Crystal; Space group; System; Theory; Remark; Result; experiment
Cu2InAlTe4; I-4; Co on Al's site; r²SCAN+rVV10, against HSE06's band edges; -; "depth of the donor charge transition level from the CBM 1.52 eV; acceptor level above the VBM 0.15 eV; ionization energy of the deepest defect level, measured from the nearer band edge 0.15 eV"; -
In24RhSi23O72; C2; -; r²SCAN; -; mean atomic volume 13 Å3/atom; -
zinc-blende Ge0.5Si0.5; -; (110) face; r²SCAN; on (110), next to Ge and Si; r²SCAN co-adsorption energy of adjacent H2 fragments -1.45 eV; -
Cs2 F4 O2 Te1; No. 139; -; r²SCAN; -; "mass density 4.26 g/cm3; decomposition energy (negative if stable) -61 meV/atom; cohesive energy Ec 3.68 eV atom⁻¹"; -
michenerite (BiPdTe); -; -; r²SCAN+rVV10; -; mean atomic volume 25 Å3/atom; -
Te4 Ti3; No. 12; -; r²SCAN; -; "mass density 6.09 g/cm3; decomposition energy (negative if stable) -27 meV/atom; cohesive energy Ec 4.17 eV atom⁻¹; electronic DOS g(EF) 0.63 per eV per atom"; -
Mg1 O4 Sn1 Zn1; No. 91; -; G0W0 with the Bethe-Salpeter equation (from r²SCAN); -; "lowest direct exciton energy (G0W0+BSE) 4.64 eV; calculated exciton binding energy included in the optical gap 0.27 eV"; -
Ge1 Hg2 Te4; No. 82; -; r²SCANh; -; net spin moment 0.0 μB/atom; -
Ni2 Zn5; No. 127; -; r²SCAN; -; formation enthalpy -0.2 eV atom⁻¹; -
Ba3 O9 Sb2 Sr1; No. 2; -; r²SCAN; -; mean atomic volume 16 Å3/atom; volume = 16.27 Å³/atom (298 K, diffraction)
O4 Tb1 V1; No. 141; -; r²SCAN; -; mean atomic volume 13 Å3/atom; volume = 13.58 Å³/atom (diffraction)
Al10 La1 Pd2; No. 69; helium interstitial; r²SCAN; -; "binding energy Eb of one inserted He atom -2.40 eV; partial atomic volume of a single added He atom 12.4 Å³; change in the cell's net magnetic moment due to a single helium interstitial 0.00 μB"; -
Nb5GaSb2; I4/mcm; (001) surface; r²SCAN; -; surface formation energy 1.8 J/m2; -
ordered Sr1.5Ca0.5NI; No. 8; -; HSE; -; "calculated minimum direct energy gap 2.98 eV; calculated E_gap with SO coupling 2.90 eV; mass density 4.68 g/cm3; decomposition energy (negative if stable) 9 meV/atom"; -
Ge6 N11 Y3; No. 100; (100) face; band alignment in G0W0 (on r²SCAN's bands); the crystal distorts in a learned potential; "ionisation potential of the most stable crystal face from one-shot GW 5.57 eV; electron affinity χ at the G_0W_0 level 1.27 eV"; -
double perovskite Ba2InTaO6; -; -; r²SCAN; -; minimum site-exchange energy of two unlike atoms 1.07 eV; -